[DFT (PBEsol)] YNi2Si2 [I4/mmm], +0.75% biaxial strain in the (001) plane: cell volume per atom = 14.7 Å^3/atom [measured: unstrained YNi2Si2 (I4/mmm): volume 14.97 Å³/atom (diffraction)]
[PET-OMAD-S (machine-learned potential)] rhombohedral ordered In₀.₆Al₀.₄N [R3m]: cell volume per atom = 13.4 Å^3/atom